First-principles data

vdW-DF gives Na$_\text{Sb}$ (site 2 of 2) in hexagonal GeSb$_{4}$Te$_{7}$ (P$\bar{3}$m1) (site fraction 1/16) a calculated largest spacing between adjacent energy levels near the Fermi level of 0.273 eV and a calculated HOMO-LUMO gap of 0.000 eV. When GeSb4Te7 (amorphous) is measured, the optical gap is 0.5 eV (film, optical transmission).
r²SCAN+rVV10 predicts that Ti$_\text{Ge}$ in perovskite ZnGeO$_{3}$ (Pnma) (with 12.5% titanium) has a calculated largest spacing between adjacent energy levels near the Fermi level of 3.143 eV and a calculated HOMO-LUMO gap of 3.143 eV.
PBE0@PBE predicts that neutral B$_\text{Al}$ in rhombohedral AlBN$_{2}$ (R3m) (supercell size: 64 atoms) has a calculated largest spacing between adjacent energy levels near the Fermi level of 5.041 eV and a calculated HOMO-LUMO gap of 5.041 eV.
r2SCAN predicts that Te$_\text{S}$ in orthorhombic Ba$_{4}$SSe$_{3}$ (Pmmm) (site fraction 1/4) has a calculated largest spacing between adjacent energy levels near the Fermi level of 2.335 eV and a calculated HOMO-LUMO gap of 2.335 eV.
B1WC gives a neutral Cd-on-Zn antisite (site 2 of 2) in CdZn5O6 (P31m) (36-atom cell) a calculated largest spacing between adjacent energy levels near the Fermi level of 1.743 eV and a calculated HOMO-LUMO gap of 1.743 eV.
HSE06 gives Ga$_\text{Mg}$ in cubic Mg$_{6}$TiO$_{8}$ (Fm$\bar{3}$m) (with 16.7% gallium) a calculated largest spacing between adjacent energy levels near the Fermi level of 3.095 eV, a calculated HOMO-LUMO gap of 1.177 eV, a total spin magnetic moment of the cell of 1 Bohr magnetons and a largest atomic spin magnetic moment of 0.840 Bohr magnetons.
mBEEF gives Al$_\text{In}$ (site 2 of 3) in monoclinic In$_{3}$Ga$_{3}$B$_{2}$As$_{8}$ (Pm) (site fraction 1/6) a calculated largest spacing between adjacent energy levels near the Fermi level of 0.266 eV and a calculated HOMO-LUMO gap of 0.266 eV.
HSE06+D3(BJ) predicts that Sn$_\text{Sb}$ in monoclinic PoSbI (C2/m) (site fraction 1/12) has a calculated largest spacing between adjacent energy levels near the Fermi level of 0.297 eV and a calculated HOMO-LUMO gap of 0.000 eV.
B3PW91 gives Cl$_\text{S}$ (next to 3 Cr and 1 In) in cubic CuInCr$_{4}$S$_{8}$ (F$\bar{4}$3m) (site fraction 1/16) (remark: doubtful: the moment doesn't fit the electron count, so bands are partly filled on this k-mesh) a calculated largest spacing between adjacent energy levels near the Fermi level of 1.027 eV, a calculated HOMO-LUMO gap of 0.000 eV, a total spin magnetic moment of the cell of 24.5 Bohr magnetons and a largest atomic spin magnetic moment of 3.183 Bohr magnetons.
HSE06 predicts that S$_\text{Te}$ (4-fold site) in cubic Nb$_{3}$Sb$_{2}$Te$_{5}$ (I$\bar{4}$3m) (site fraction 1/20) has a calculated largest spacing between adjacent energy levels near the Fermi level of 1.248 eV and a calculated HOMO-LUMO gap of 1.248 eV.
HSEsol predicts that neutral v$_\text{Pt}$ in tetragonal Ba$_{3}$PtO$_{4}$ (I4/mmm) (supercell size: 32 atoms) has a calculated largest spacing between adjacent energy levels near the Fermi level of 2.054 eV, a calculated HOMO-LUMO gap of 0.602 eV, a total spin magnetic moment of the cell of 0.000 Bohr magnetons and a largest atomic spin magnetic moment of 0.529 Bohr magnetons.
optB88-vdW gives neutral In$_\text{i}$ in orthorhombic In$_{4}$Se$_{3}$S (Imm2) (supercell size: 32 atoms) (remark: doubtful: the cells may differ in a second way, such as a distortion that only some of them made, so their differences needn't come from the stated change) a calculated largest spacing between adjacent energy levels near the Fermi level of 0.520 eV.
HSE06 predicts that rhombohedral BiRhF$_{6}$ (R$\bar{3}$) (remark: doubtful: it relaxed to a cell whose proportions differ from the given one's by over 8%) has a calculated largest spacing between adjacent energy levels near the Fermi level of 3.744 eV and a calculated HOMO-LUMO gap of 3.744 eV.
r2SCAN gives Pd$_\text{Cd}$ in CdSiP$_{2}$ chalcopyrite (site fraction 1/10) (remark: doubtful) a calculated largest spacing between adjacent energy levels near the Fermi level of 0.780 eV. Experimentally, undoped CdSiP2 (chalcopyrite, I-42d) has a band gap of 2.2 eV (298 K).
r2SCAN gives C substituting for O (3-fold site) in M-YTaO4 (C2/c) (6.25% C) a calculated largest spacing between adjacent energy levels near the Fermi level of 1.631 eV and a calculated HOMO-LUMO gap of 1.631 eV. Experiment gives undoped YTaO4 (C2/c) a band gap of 5.0 eV (transmittance).
rev-vdW-DF2 gives monoclinic GaAl$_{7}$P$_{7}$As (Cm) a calculated largest spacing between adjacent energy levels near the Fermi level of 1.561 eV and a calculated HOMO-LUMO gap of 1.561 eV.
PBEsol predicts that Li$_\text{Mg}$ (site 1 of 2) in monoclinic Mg$_{2}$Cd$_{3}$ZnTe$_{6}$ (Cm) (with 25% lithium) (remark: doubtful: the k-mesh, or the interpolation on it, may be too coarse) has a calculated largest spacing between adjacent energy levels near the Fermi level of 1.226 eV.
PBEsol gives Se$_\text{Cl}$ (site 1 of 2) in triclinic CuGaCl$_{2}$I$_{2}$ (P1) (site fraction 1/12) a calculated largest spacing between adjacent energy levels near the Fermi level of 1.657 eV and a calculated HOMO-LUMO gap of 0.274 eV.
HSE06 predicts that neutral v$_\text{Ac}$ in monoclinic K$_{2}$AcLaS$_{4}$ (P2/m) (supercell size: 32 atoms) has a calculated largest spacing between adjacent energy levels near the Fermi level of 2.742 eV, a calculated HOMO-LUMO gap of 0.350 eV, a total spin magnetic moment of the cell of 3 Bohr magnetons and a largest atomic spin magnetic moment of 0.499 Bohr magnetons.
HSEsol gives Ti$_\text{V}$ (site 5 of 5) in triclinic V$_{5}$O$_{12}$ (P1) (with 10% titanium) (remark: doubtful) a calculated largest spacing between adjacent energy levels near the Fermi level of 1.912 eV.
N12-SX gives Te$_\text{Mo}$ in ε-MoO$_{3}$ (site fraction 1/8) a calculated largest spacing between adjacent energy levels near the Fermi level of 2.777 eV and a calculated HOMO-LUMO gap of 2.777 eV. Measurements on undoped MoO3 (orthorhombic alpha-MoO3, Pnma) find a band gap of 3.2 eV.
HSE06 predicts that Li$_\text{Na}$ in rhombohedral NaGeP (R3m) (site fraction 1/16) has a calculated largest spacing between adjacent energy levels near the Fermi level of 1.208 eV and a calculated HOMO-LUMO gap of 1.208 eV.
PBEsol predicts that a 2D sheet of IrSF has a calculated largest spacing between adjacent energy levels near the Fermi level of 1.797 eV and a calculated HOMO-LUMO gap of 1.797 eV.
LDA predicts that AgZnGaS3 (Cm) has a calculated largest spacing between adjacent energy levels near the Fermi level of 0.556 eV and a calculated HOMO-LUMO gap of 0.556 eV.
HSE06 predicts that a neutral S vacancy in Pb4SSe3 (P21/m) (32-atom cell) has a calculated largest spacing between adjacent energy levels near the Fermi level of 0.213 eV and a calculated HOMO-LUMO gap of 0.213 eV.
HSE06 predicts that Se$_\text{Sn}$ in tetragonal Sr$_{2}$SnO$_{4}$ (P4$_{2}$/ncm) (site fraction 1/4) has a calculated largest spacing between adjacent energy levels near the Fermi level of 2.573 eV and a calculated HOMO-LUMO gap of 2.573 eV. In experiments on undoped Sr2SnO4 (Cmce), the optical gap is 4.6 eV (roughly, at an unstated temperature, by optical absorption).
HSE06 gives Lu$_\text{Gd}$ in orthorhombic RbGd$_{2}$CuS$_{4}$ (Cmcm) (with 25% lutetium) a calculated largest spacing between adjacent energy levels near the Fermi level of 1.645 eV, a calculated HOMO-LUMO gap of 1.645 eV, a total spin magnetic moment of the cell of 21 Bohr magnetons and a largest atomic spin magnetic moment of 7.007 Bohr magnetons.
DD-r²SCANH predicts that neutral v$_\text{Al}$ in orthorhombic ScNiAlO$_{4}$ (Imma) (supercell size: 28 atoms) (remark: not the ground state) has a calculated largest spacing between adjacent energy levels near the Fermi level of 1.996 eV, a total spin magnetic moment of the cell of 5 Bohr magnetons and a largest atomic spin magnetic moment of 1.478 Bohr magnetons.
r2SCAN gives K2PbHfSe4 (P2/m) a calculated largest spacing between adjacent energy levels near the Fermi level of 0.819 eV and a calculated HOMO-LUMO gap of 0.819 eV.
HISS gives Cd$_\text{Al}$ (site 1 of 2) in rhombohedral Ba$_{2}$AlTaO$_{6}$ (R$\bar{3}$m) (site fraction 1/4) (remark: doubtful: the run may have ended in a false, metastable or unconverged electronic or spin state) a calculated largest spacing between adjacent energy levels near the Fermi level of 4.854 eV, a calculated HOMO-LUMO gap of 0.000 eV and a largest atomic spin magnetic moment of 0.366 Bohr magnetons.
HSEsol gives Er$_\text{Y}$ in scheelite-type YVO$_{4}$ (site fraction 1/8) (remark: doubtful) a calculated largest spacing between adjacent energy levels near the Fermi level of 4.317 eV. Experimentally, undoped YVO4 (I41/amd) has a band gap of 3.8 eV.
HSE06 predicts that monoclinic Pb$_{3}$Sn$_{2}$SeTe$_{4}$ (Cm) has a calculated largest spacing between adjacent energy levels near the Fermi level of 0.640 eV and a calculated HOMO-LUMO gap of 0.640 eV.